Simulation summary

CuMg3O4 (space group Pm-3m), gold replacing copper (Au_{Cu}), substituted fraction x = 1/4 by vdW-DF-C09 → density of states within about 0.4 eV of the Fermi level 0.144 states/eV per atom
Al2CO (aluminum monoxycarbide) (space group P-6m2), (11-20) slab, 6.9-Å-thick slab by GGA-PBE → electron affinity 2.96 eV
HfS4Sn, chlorine replacing sulfur (Cl_{S}) (next to 2 Hf and 1 Sn) in a sheet, 6.25% Cl-doped by GGA-PBE → work function 5.65 eV
GaMnNi2 (space group I4/mmm) by GGA-PBEsol → density of states within about 0.2 eV of the Fermi level 0.444 states/eV per atom, mean Fermi velocity 4.523 10⁵ m/s, spin polarisation near the Fermi level 7.73 %, largest spin moment on one atom 3.139 μB [experiment: GaMnNi2 (tetragonal martensite): ordered moment 2.83 μB (for Mn, extrapolated to 0 K by fit, polarised neutron scattering)]
ordered FeSe0.5Te0.5 (space group P-6m2), (11-20) slab, 6.0-Å-thick slab by PET-OMat-S (machine-learned potential) → surface energy 0.34 J/m²
B1 magnesium oxide, (110) slab, 9.0-Å-thick slab by r2SCAN meta-GGA → ionization potential 4.87 eV [experiment: MgO (Fm-3m): ionisation energy 6.7 eV (MIES)]
SiGe3N4O2 (space group P1) by GGA-PBE → static dielectric constant 7.4
AlB2-type zirconium diboride by r2SCAN meta-GGA → volume 10.3 Å³ per atom [experiment: volume 10.18 Å³/atom (diffraction)]
1T-tin diselenide by PBE+D3 → volume 26.9 Å³ per atom [experiment: volume 25.73 Å³/atom (diffraction)]
AgBiS2 (silver bismuth sulfide) (space group R-3m), (11-20) slab, 8.3-Å-thick slab by GGA-PBE → electron affinity 3.41 eV
Mo3S4Se3TeW (space group Pm) by DFT-LDA (remark: doubtful) → mean electron effective mass 0.60 electron masses
ordered W0.5Mo0.5Se2 (space group Pmma), freestanding sheet, number of layers: 1 by PBE+D3(BJ) → cleavage energy 0.56 J/m²
ClLi4P (space group R-3m), (11-20) slab, 10.5-Å-thick slab by LAK → electron affinity 2.62 eV
AlCuTi2 (space group Pmmm) by EAM (force field) (remark: doubtful: it relaxed to a cell whose proportions differ from the given one's by over 8%) → lowest optical phonon at the zone centre (negative if imaginary) 106.3 cm⁻¹
SbAs, (11-20) film, about 10 Å thick, with Bi for the outermost Sb by DFT-LDA → work function 4.43 eV
AlGaIn2O6 (space group R3) by PBE+D3(BJ) → computed band gap 2.28 eV
AlBN2 (space group Pmc21), neutral nitrogen monovacancy (V_{N}) (next to 2 Al and 2 B), cell size N_atoms = 64 by GGA-PBEsol → net spin moment of the cell 1 μB, largest spin moment on one atom 0.057 μB
LaTaO4 (space group P2/c) by r²SCAN+D3(BJ)-ATM → volume 13.7 Å³ per atom [experiment: LaTaO4 (Cmc21): volume 13.61 Å³/atom (diffraction)]
CGe4PbSi4 (space group Imm2), antimony replacing germanium (Sb_{Ge}) (site 1 of 4), 5% Sb-doped by GGA-PBE → density of states within about 0.4 eV of the Fermi level 0.204 states/eV per atom
LiZnP (space group F-43m), (110) surface, 18.3 Å film by GGA-PBE → surface energy 0.59 J/m²
Pb5S4Se (space group C2/m), neutral Se-on-S antisite (site 2 of 2), 30-atom cell, from the pure elements by MACE-MPA-0 (machine-learned potential) → formation energy -0.06 eV
AlMnNi (space group P63/mmc), (11-20) slab, 8.3-Å-thick slab by DFT-LDA → density of states within about 0.2 eV of the Fermi level 0.933 states/eV per atom, spin polarisation near the Fermi level -36.49 %, largest spin moment on one atom 3.332 μB
C2HfN3Ti4 (space group Cm), neutral titanium monovacancy (V_{Ti}) (site 1 of 4), cell size N_atoms = 30 by GGA-PBE → density of states within about 0.4 eV of the Fermi level 0.257 states/eV per atom
RuIrCo (space group Imm2), (100) surface, 6.7 Å film by RPBE → density of states within about 0.2 eV of the Fermi level 1.403 states/eV per atom, spin polarisation near the Fermi level -2.52 %, largest spin moment on one atom 1.684 μB